Calculated properties

When C6H4F8N2O6 (P-1) (+1.6% biaxial strain in the (100) plane) is calculated with r2SCAN+D3(BJ), the calculated lowest direct bandgap is 4.898 eV.
Experiment gives Cu3SbS4 (I-42m) a volume of 19.55 Å³/atom (diffraction). We ran r2SCAN on Cu₃SbS₄ (Amm2) (Imm2 order) (remark: doubtful: a label or description may not fit the structure that was computed) and found that its V/N is 18.6 Å³/atom.
We ran SCAN+rVV10 on Ga₃AlN₂P₂ (Pm) (remark: doubtful: it includes the strain energy of another functional's geometry) and found that its heat of formation is -0.50 eV atom⁻¹.
We ran PET-OMat-S (machine-learned potential) on Sc₂GeO₅ (C2/c) (-2% uniaxial strain along [010]) and found that its ΔE vs. the undeformed cell is 2.821 meV/atom and its σ_uniaxial (tensile > 0) is -3.451 GPa.